SrNiO3 (No. 186), -2.25% biaxial strain parallel to (11-20); PET-OMat-S (machine-learned potential); volume 12.0 Å³ per atom
LiCr2IO6 (No. 146); PET-OMat-S (machine-learned potential); volume 11.3 Å³ per atom
Sr4Ti4O11 (Amm2); MACE-MPA-0 (machine-learned potential); volume 13.1 Å³ per atom
UIrGa5 (No. 123); PBEsol; volume 17.4 Å³ per atom [experiment: volume = 17.96 Å³/atom (diffraction)]
SiN2 (No. 205); mBEEF; volume 7.2 Å³ per atom
NbVRu4Zn2 (No. 123), uniaxial strain ε = -1% along [110]; PET-OMAD-S (machine-learned potential); volume 13.6 Å³ per atom
NbCu2CoAl2 (Pmma), +2% uniaxial strain along [010]; PBEsol; volume 13.0 Å³ per atom
Co3CuN (Pm-3m); PET-OMat-S (machine-learned potential); volume 10.3 Å³ per atom
Sb2Te2Se (No. 71); MACE-MPA-0 (machine-learned potential); volume 32.3 Å³ per atom [experiment: Sb2Te2Se (R-3m): volume = 30.32 Å³/atom (302 K, diffraction)]
RuPd3Co2Si3 (No. 38); BEEF-vdW (remark: doubtful); volume 13.4 Å³ per atom
Al5InP2As4 (No. 156); PET-OMat-S+D3(BJ) (machine-learned potential); volume 22.7 Å³ per atom
CaGa2Se2Te2 (No. 66); SCAN+rVV10; volume 28.2 Å³ per atom
Pb2FeAsO6 (No. 225); MS1 (remark: not the ground state); volume 11.9 Å³ per atom
PbGe8Si3 (P3m1); r²SCAN; volume 23.4 Å³ per atom
Sn2BiPSe5 (No. 36); PBEsol; volume 26.6 Å³ per atom
KPrS2 (R-3m), -0.8% biaxial strain in the (0001) plane; PBEsol; volume 26.4 Å³ per atom [experiment: unstrained KPrS2 (R-3m): volume = 27.77 Å³/atom (302 K, diffraction)]
Co2PtAl4 (No. 166); MACE-MPA-0 (machine-learned potential); volume 13.5 Å³ per atom
Ba2In7Sn (No. 115); PET-OMat-S (machine-learned potential); volume 31.6 Å³ per atom
TiNiAl3 (No. 156); PBEsol; volume 15.7 Å³ per atom
MgBi2Te4 (No. 166); r2SCAN+D3(BJ); volume 32.4 Å³ per atom
CH4N2Se (No. 18), P = 1 GPa; rVV10; volume 10.9 Å³ per atom
Si (No. 206); modified Tersoff (force field); volume 18.1 Å³ per atom [experiment: volume = 18.26 Å³/atom (diffraction)]
Ag3VTe4 (No. 215); PET-OMAD-S (machine-learned potential); volume 31.9 Å³ per atom
AgBiTe2 (No. 166), initial structure: P-3m1; PET-OMAD-S (machine-learned potential); volume 28.2 Å³ per atom [experiment: AgBiTe2 (P-3m1): volume = 29.89 Å³/atom (diffraction)]